First-principles data

Cr3Si-type Mo<sub>3</sub>Pt (pressure: 5 GPa) was studied in hybrid DFT (HSE06), where its volume equals 15 Å³ per atom. In experiments on Mo3Pt (Pm-3n) at ambient pressure, the volume is 15.50 Å³/atom (diffraction).
Ni<sub>3</sub>Cu<sub>5</sub> [#99] (uniaxial [110] strain of -1%) was studied in EAM (force field), where its volume equals 12 Å³ per atom.
Sc<sub>4</sub>RuAu<sub>2</sub>Ga [#166] was studied in SG4, where its volume equals 18 Å³ per atom.
Within rev-vdW-DF2, Hf<sub>3</sub>VS<sub>8</sub> [#166] is found to have a volume of 21 Å³ per atom.
Cd3N2 [P-3m1] was studied in DFT (LDA), where its volume equals 14 Å³ per atom.
Within DFT (r2SCAN), Rh2Al3 [I4/mmm] is found to have a volume of 14 Å³ per atom.
Rh<sub>5</sub>Fe [#123] was studied in DFT-PBEsol (remark: not the ground state), where its volume equals 13 Å³ per atom.
Within hybrid DFT (HSE06), Bi2O2Te [I4/mmm] is found to have a volume of 20 Å³ per atom.
Within DFT (r2SCAN), Mo5Ge3 [I4/mcm] (+1.5% uniaxial strain along [001]) is found to have a volume of 15 Å³ per atom.
Within DFT (r2SCAN), MgGeSbAs [#1] is found to have a volume of 28 Å³ per atom.
Within PET-OMat-S (machine-learned potential), CsMg<sub>4</sub>SbAs<sub>2</sub> [#123] (biaxially strained by -1% in the (100) plane) is found to have a volume of 29 Å³ per atom.
WMoIrCu [#25] (uniaxial [010] strain of -1%) was studied in DFT-PBEsol, where its volume equals 14 Å³ per atom.
Sr<sub>2</sub>IrO<sub>4</sub> [#123] was studied in DFT-PBEsol, where its volume equals 16 Å³ per atom. Experimentally, Sr2IrO4 (I41/acd) has a volume of 13.89 Å³/atom (diffraction).
NiAgCu<sub>2</sub> [#10] (biaxially strained by -1% in the (100) plane) was studied in DFT (r2SCAN), where its volume equals 13 Å³ per atom.
Within DFT-PBEsol, CuAlO2 [Pna21] is found to have a volume of 11 Å³ per atom. When CuAlO2 (R-3m) is measured, the volume is 10.04 Å³/atom (diffraction).
PbAu<sub>2</sub>SiSe<sub>4</sub> [#23] was studied in optB88-vdW (remark: doubtful: it relaxed to a cell whose proportions differ from the given one's by over 8%), where its volume equals 28 Å³ per atom.
Within DFT (r2SCAN), CrCoFe6Pt2Ni6 [Cm] (remark: doubtful) is found to have a volume of 12 Å³ per atom.
Within DFT-PBEsol, In<sub>2</sub>Ga<sub>3</sub>AlAs<sub>6</sub> [#21] is found to have a volume of 24 Å³ per atom.
PdPt<sub>5</sub> [#12] (uniaxial [010] strain of -2.25%) was studied in EAM (force field), where its volume equals 15 Å³ per atom.
Within hybrid DFT (HSE06), wurtzite ZnTe (biaxially strained by -3% in the (11-20) plane) is found to have a volume of 28 Å³ per atom. Experiment gives unstrained ZnTe (P63mc) a volume of 27.59 Å³/atom (diffraction).
K<sub>2</sub>NiBr<sub>4</sub> [#139] was studied in DFT (r2SCAN), where its volume equals 31 Å³ per atom.
Within DFT-PBEsol, Zr<sub>2</sub>PdAu<sub>3</sub>Al<sub>2</sub> [#156] is found to have a volume of 18 Å³ per atom.
Ta<sub>3</sub>Mo<sub>5</sub> [#44] was studied in BEEF-vdW, where its volume equals 17 Å³ per atom.
Within DFT-PBEsol, Au<sub>4</sub>Cu<sub>3</sub>Zn [#139] is found to have a volume of 14 Å³ per atom.